elemental silicon-I by rVV10 -> B0 86 GPa; vs experimental value: bulk modulus = 99 GPa (experimental reference value)
calcite-type iron(III) borate (space group No. 167) by optB86b-vdW (remark: without LO-TO splitting) -> highest optical phonon frequency at Γ 1157 1/cm
ThSi2-type barium digermanide by PBE -> ΔEf -0.5 eV per atom
L12 FePt₃ (space group No. 221) by BEEF-vdW -> cell parameter a 3.933 Å; vs experimental value: a = 3.871 Å (L1_2)
cadmium silicon diphosphide chalcopyrite by revPBE+D3 -> cell parameter a 5.642 Å, unit cell dimension c 10.307 Å; vs experimental value: a = 5.678 Å
hexagonal gallium mononitride by rVV10 -> ΔEf -0.5 eV per atom; vs experimental value: formation enthalpy = -130 kJ/mol (a quantity whose measured values have been debated)
uranium diarsenide (UAs₂) (space group No. 129) by PBE -> cell parameter a 3.967 Å, unit cell dimension c 8.075 Å; vs experimental value: a = 3.95, c = 8.12 Å (Fe2As type, x-ray diffraction)
V2C (space group Pbcn) by r2SCAN -> ΔEf -0.6 eV per atom; vs experimental value: V2C (β, hexagonal, P63/mmc): formation enthalpy = -147.4 kJ/mol (298 K)